Relaxed structures from a DFT study of As on Ge's site in Ge (Fd-3m)

They can include metastable forms and reference structures, such as a clean host or a free molecule. Learned potentials proposed many of the starting structures, and made any amorphous part.

A periodic cell (AsGe53, charge -1), relaxed in r2SCAN with forces of up to 0.11 eV/Å left:
54
Lattice="8.5147 -8.5147 0 8.5147 0 8.5147 0 -8.5147 8.5147" pbc="T T T"
Ge 7.77 -6.29 2.099
Ge 4.976 -3.536 2.136
Ge 2.217 -0.754 2.102
Ge 9.248 -10.642 3.545
Ge 6.394 -7.778 3.539
Ge 3.557 -4.96 3.567
Ge 7.811 -9.218 4.934
Ge 4.969 -6.387 4.972
Ge 10.632 -6.394 4.955
Ge 2.127 -3.551 4.975
Ge 7.809 -3.532 4.971
Ge 4.976 -0.703 4.973
Ge 9.195 -13.488 6.401
Ge 6.389 -10.634 6.374
Ge 12.064 -10.641 6.396
Ge 3.54 -7.827 6.398
Ge 9.215 -7.813 6.39
Ge 6.388 -4.963 6.394
Ge 7.819 -0.705 7.74
Ge 7.785 -12.054 7.796
Ge 4.97 -9.238 7.796
Ge 10.641 -9.223 7.804
Ge 2.119 -6.393 7.787
Ge 7.805 -6.387 7.802
Ge 13.475 -6.377 7.792
Ge 4.964 -3.55 7.811
Ge 10.657 -3.56 7.791
Ge 6.343 -13.455 9.23
Ge 12.044 -13.497 9.244
Ge 3.575 -10.685 9.228
Ge 9.214 -10.648 9.227
Ge 14.917 -10.629 9.22
Ge 6.378 -7.811 9.226
Ge 12.061 -7.802 9.224
Ge 9.229 -4.971 9.223
As 9.196 -16.35 9.275
Ge 10.633 -12.061 10.646
Ge 7.802 -9.223 10.639
Ge 13.495 -9.209 10.631
Ge 4.964 -6.395 10.646
Ge 10.657 -6.374 10.642
Ge 7.821 -3.54 10.632
Ge 12.063 -16.335 12.076
Ge 9.208 -13.476 12.079
Ge 14.901 -13.478 12.052
Ge 6.387 -10.637 12.079
Ge 12.069 -10.642 12.051
Ge 9.226 -7.804 12.056
Ge 13.485 -12.059 13.466
Ge 10.651 -9.225 13.456
Ge 7.804 -6.381 13.457
Ge 14.896 -16.305 14.896
Ge 12.06 -13.49 14.882
Ge 9.247 -10.654 14.893
